With r²SCAN, we obtain for PbTlPd3S2 [R-3m, No. 166] a spin polarisation of the current, negative for the minority spin of 0.0 %, a lowest plasma frequency of any direction of 2.97 eV, a highest plasma frequency of any direction of 3.22 eV, a resistivity times mean free path of 20.1 10⁻¹⁶ Ω m², a resistivity times mean free path, along the best axis of 19.6 10⁻¹⁶ Ω m² and a resistivity times mean free path, along the worst axis of 21.0 10⁻¹⁶ Ω m².

Calculations on Bi4Ba3Li4 [Immm, No. 71] with r2SCAN+rVV10 yield a volume of 30.1 Å³/atom.

With PBEsol, at 300 K with vibrations, we obtain for GaRh5Sc2B2 [P4/mbm, No. 127] a volume at 300 K with vibrations by PBEsol of 13.03 Å³ per atom. Measurements on it find a volume of 13.06 Å³/atom (diffraction).

Calculations on CuLa2CsTeS3 [Cmcm, No. 63] with r²SCAN yield a volume of 30.0 Å³/atom.

With r2SCAN+rVV10, we obtain for In3Si2H2S3 [P21/m, No. 11] a computed band gap of 0.90 eV.

Calculations on InCsF4 [P4/mmm, No. 123] with r²SCAN yield a volume of 19.7 Å³/atom.

With r2SCAN+D4, we obtain for LuSeCl [Pmmn, No. 59] a volume of 27.4 Å³/atom.

Calculations on SbSeBr [Pnma, No. 62] with vdW-DF-cx yield a volume of 28.1 Å³/atom.

With rev-vdW-DF2, we obtain for Rb2O [P-3m1, No. 164] a density of 3.46 g/cm³ and an energy above competing phases of 36 meV/atom. Experiment gives Rb2O (cubic, Fm-3m) a density of 4 g/cm³ (298 K).

With r2SCAN+rVV10, we obtain for ZnAuNa [Pnma, No. 62] a density of 8.07 g/cm³, an energy above competing phases of 20 meV/atom, a cohesive energy of 2.47 eV/atom and a states at Fermi level of 0.28 per eV per atom.

With Boltzmann equation in r2SCAN, with Ga's mass set to 27, we obtain for AlGaLa2O6 [R-3, No. 148] (temperature: 300, grain: 20, mass of: Ga, mass: 27.0) a share of the lattice thermal conductivity that is tunnelling between modes at 300 K by the Boltzmann equation in r2SCAN, with one element's mass changed of 12 %, a share of the heat-carrying phonons' scattering that is by four-phonon collisions at 300 K by the Boltzmann equation in r2SCAN, with one element's mass changed of 14 %, a free path beyond which half of the heat is carried at 300 K by the Boltzmann equation in r2SCAN, with one element's mass changed of 2.8 nm and a mean lattice thermal conductivity in grains of 20 nm at 300 K by the Boltzmann equation in r2SCAN, with one element's mass changed of 4.16 W/(m K).

With r²SCAN, we obtain for 2H-SnS2 [P-3m1, No. 164] a volume of 24.4 Å³/atom.

With PBEsol, we obtain for BaMg2NiH8 [P-3m1] (wavelength: 633, thickness: 10) a least plasma energy over polarisations of 1.91 eV, a width of the clear window above the lowest plasmon of 0.00 eV, a reflectance at 633 nm of 32 %, a plasmonic quality −ε1/ε2 at 633 nm of 0.03, a lightness L* of 59 and a redness a* of 1.

Calculations on Ru2Mg2Ge [P4/mbm, No. 127] with r²SCAN yield a computed band gap of 0.00 eV.

Calculations on PtCs6Te2 [P-62m, No. 189] with r²SCAN yield an electronic permittivity of 4.37.

With r2SCAN+rVV10, we obtain for BaIn2O4 [Fd-3m] a volume of 15.9 Å³/atom. Experimentally, BaIn2O4 (P21/c) has a volume of 14.68 Å³/atom (diffraction).

With r²SCAN, we obtain for WC-type ZrTe a magnetic moment of 0.00 μB/atom.

Calculations on Ca2NaIO6 [R-3, No. 148] with r²SCAN yield a highest vibration at Γ, without the longitudinal shift of 731 cm⁻¹, a strongest Raman line between 700 and 1400 cm⁻¹ of 731 cm⁻¹, a scattering efficiency of the strongest Raman line between 700 and 1400 cm⁻¹ of 264.9 10⁻⁹ per cm and steradian, a scattering efficiency of all the Raman lines between 700 and 1400 cm⁻¹, longitudinal ones aside of 264.9 10⁻⁹ per cm and steradian and a share of the strongest Raman line between 700 and 1400 cm⁻¹ in the spectrum's area of 57 %. When Ca2NaIO6 (P21/c) is measured, the highest zone-centre phonon is 721 cm⁻¹ (powder, Raman spectroscopy).

With r²SCAN, we obtain for TiRhPt2 [P4/mmm] a formation energy of -0.90 eV/atom.

Calculations on PbAu8Si [P-42m, No. 111] (compare: mixture) with BEEF-vdW (remark: relaxed again to a volume 8% larger than its try's) yield a formation energy in BEEF-vdW of 0.132 eV per atom, a spread of the formation energy over BEEF-vdW's ensemble of 0.049 eV per atom, a spread of the energy above the mixture of its competing phases of 33 meV per atom and a share of the ensemble in which it lies below the mixture of its competing phases of 0.0 %.

With r²SCAN, we obtain for TlPt [P63/mmc, No. 194] a phonon-limited resistivity at 300 K along the best direction of 5.61 μΩ cm, a ratio of the highest to the lowest resistivity by direction of 1.82, a phonon-limited resistivity at 77 K by Ziman's formula in r2SCAN of 1.41 μΩ cm, a rise of the phonon-limited resistivity with temperature at 300 K in r2SCAN of 0.342 % per K, a Drude lifetime of the electrons at 300 K in r2SCAN of 20.1 fs and a plasma energy in r2SCAN of 6.08 eV.

With r2SCAN+rVV10, we obtain for RhNiBa2Br [P-6m2, No. 187] a magnetic moment of 0.00 μB/atom.

With HSE06 with spin-orbit coupling, we obtain for In2Sb2Te3Se2 [R-3m, No. 166] a band gap by HSE06 with spin-orbit coupling of 0.35 eV, an inversion energy by HSE06 (negative if inverted) of 0.35 eV and a topological band gap by HSE06 of 0.00 eV.

With r²SCAN, we obtain for half-Heusler TiRuSb [F-43m] a root-mean-square Fermi velocity of 2.97 10⁵ m/s.

Calculations on Zr6AuBi [Pm-3] with PBEsol yield a logarithmic mean energy of the phonons that couple of 14.8 meV, a London penetration depth without defects of 70 nm, a coherence length without defects of 912 nm and a product of λ and the phonons' mean square energy of 117 meV².

With vdW-DF-cx, we obtain for ZrSi2S6 [C2/m, No. 12] a formation energy of -0.84 eV/atom.

With r²SCAN, we obtain for Ca2Po5Te [P4/mmm, No. 123] a width of the clear window above the lowest plasmon of 0.13 eV, a width of the hyperbolic range of photon energy of 0.00 eV, a chroma C* of 29, a lightness L* of 93, a redness a* of -3 and a yellowness b* of 29.

With PBEsol, we obtain for zinc-blende RuC a rise of pressure for each kelvin at fixed volume and 300 K by PBEsol of 1.72 MPa/K and an absolute value of the mean linear thermal expansion at 300 K by PBEsol of 2.1 10⁻⁶/K.

Calculations on ZnSrSi [P63/mmc, No. 194] with r2SCAN+rVV10 yield a volume of 23.5 Å³/atom.

Calculations on Hg3Li [P63/mmc, No. 194] with r2SCAN+rVV10 yield a volume of 20.5 Å³/atom.

Calculations on KGeCl2F [P21/m, No. 11] with HSE06 yield a computed least direct gap of 5.28 eV.

With r²SCAN, we obtain for AlK3As2O6 [P-3m1, No. 164] a volume of 14.9 Å³/atom.